Computed values

According to MACE-MPA-0 (machine-learned potential), Y2La4O9 (space group R3, #146) (+1% biaxial strain in the (0001) plane) has a strain energy of 2.137 meV/atom and an average in-plane normal stress (+ tensile, − compressive) of 2.146 GPa.
At the r2SCAN level, NiAs-type CrSb (spins ferromagnetic) shows a computed VBM–CBM gap of 0.00 eV. In the lab, CrSb (P63/mmc) shows a band gap of 0 eV (a metal, no gap).
At the LDA level, SbNi2AlO6 (space group R3) (+2% biaxial strain in the (0001) plane) shows a largest atomic spin magnetic moment of 1.421 μ_B.
At the PBEsol level, LiInH2F2 (space group R3m, #160) (at 8 GPa) shows a ΔV/V_0 of -11.82 %.
At the PBE level, Al3Sc2YN6 (space group Cm, #8) (remark: doubtful: it includes the strain energy of another functional's geometry) shows a heat of formation of -1.35 eV/atom.
At the r2SCAN level, NbVS4 (space group P-6m2, #187) (remark: doubtful) shows a near-E_F spin polarization of 10.10 %.
According to LDA, SnTi2PbO6 (space group P4/mmm, #123) (remark: doubtful) has an effective mass of electrons of 0.64 m_0.
According to r2SCAN, Ga7Te10 (space group R32, #155) (+2.4% uniaxial strain along [1-100]) has a strain energy of 1.726 meV/atom and a longitudinal stress in uniaxial tension (+) or compression (−) of 0.861 GPa.
According to r2SCAN, Zn2Mg5O7 (space group C2/m, #12) (+3% uniaxial strain along [010]) has a lowest optical-branch frequency at the BZ center (negative for an imaginary mode) of 154.9 cm-1, a ⟨ε_∞⟩ of 3.443 and a long-wavelength index of refraction (isotropic average) of 1.855.
At the PBE0@PBE level, Y2NAs (space group P3m1) shows a computed VBM–CBM gap of 2.54 eV.
According to PW91, NbCu2KSe4 (space group Ama2, #40) (-2.4% biaxial strain in the (001) plane) (remark: doubtful) has a direction-averaged hole mass m_h (harmonic mean) of 0.997 m_0.
At the PBEsol level, WCdCu2O4 (space group I4mm, #107) (at 4 GPa) shows a ΔV/V_0 of -8.833 %.
At the r2SCAN+D3(BJ) level, In2GaSe2S2 (space group P3m1) (at 8 GPa) shows a density of states within about 0.2 eV of the Fermi energy of 0.483 states/eV per atom.
According to LDA, TaNbN2 (space group Cm) (-1.2% uniaxial strain along [001]) has a mean atomic volume of 11.0 Å^3/atom.
At the PBE level, AgCoTe4 (space group P21/c, #14) shows a mean atomic volume of 25.0 Å^3/atom.
At the PBE level, FeCoNb2S2 (space group Pm, #6) (on the lattice of Nb2CoAlS2) shows an avg. NN distance r_NN of 2.373 Å and an average distance from the Fe site to its 7 nearest neighbors of 2.586 Å.
According to r2SCAN+rVV10, a nanosheet of VHfSe2Te2 has a total magnetic moment per atom of 0.25 μ_B/atom.
According to PBE, Ni3PdGe2Si2 (space group Pm, #6) (+2% biaxial strain in the (001) plane) has a mean atomic volume of 14.0 Å^3/atom.
At the r2SCAN level, NbC (space group P63mc, #186) shows a density of states within about 0.4 eV of the Fermi energy of 0.483 states/eV per atom.
According to PBEsol, BiNaSe2 (space group R-3m, #166) has a heat of formation of -0.73 eV/atom.
According to r2SCAN, FeScSr3O6 (space group R-3c, #167) has a largest atomic spin magnetic moment of 4.060 μ_B.
According to r2SCAN, InSc5Y2N8 (space group C222, #21) has a mean atomic volume of 12.5 Å^3/atom.
At the revTPSS level, Ti2NbHfO8 (space group Pm, #6) (+3.6% shear strain between [100] and [010]) shows a largest atomic spin magnetic moment of 0.300 μ_B.
At the HSE06 level, AuSbS2 (space group C2/c, #15) shows a computed VBM–CBM gap of 2.19 eV.
According to LDA, NiPt3IrFe3 (space group P2/m, #10) (remark: doubtful: it includes the strain energy of another functional's geometry) has a heat of formation of -0.05 eV/atom.
At the r2SCAN level, NiPtCo6 (space group P-6m2, #187) shows a total magnetic moment per atom of 1.48 μ_B/atom.
According to WC, Co3Fe3S8 (space group R-3m, #166) (+3% biaxial strain in the (0001) plane) has a density of states within about 0.4 eV of the Fermi energy of 0.934 states/eV per atom, a near-E_F spin polarization of -29.46 % and a largest atomic spin magnetic moment of 1.442 μ_B.
At the r2SCAN+D3(BJ) level, SiO2 (space group Cc) (remark: doubtful: it includes the strain energy of another functional's geometry) shows a heat of formation of -3.05 eV/atom. When it is measured, the formation enthalpy is -907.4 kJ/mol, or -3.135 eV/atom (298.15 K, assessed thermochemical data).
According to WC, Rh3Si2 (space group P-3m1, #164) (+1% biaxial strain in the (0001) plane) has a density of states within about 0.2 eV of the Fermi energy of 0.242 states/eV per atom.
At the WC level, Ni4N (space group P-43m, #215) shows a density of states within about 0.2 eV of the Fermi energy of 0.883 states/eV per atom.
At the MACE-MPA-0 (machine-learned potential) level, SnCdGe2O7 (space group C2, #5) (+2% uniaxial strain along [100], other dimensions held) shows a strain energy of 3.040 meV/atom and a longitudinal stress in uniaxial tension (+) or compression (−) of 3.563 GPa.
According to PBE, ScLuY2O6 (space group P3m1, #156) (+1.5% biaxial strain in the (0001) plane, other dimensions held) has a computed VBM–CBM gap of 3.53 eV.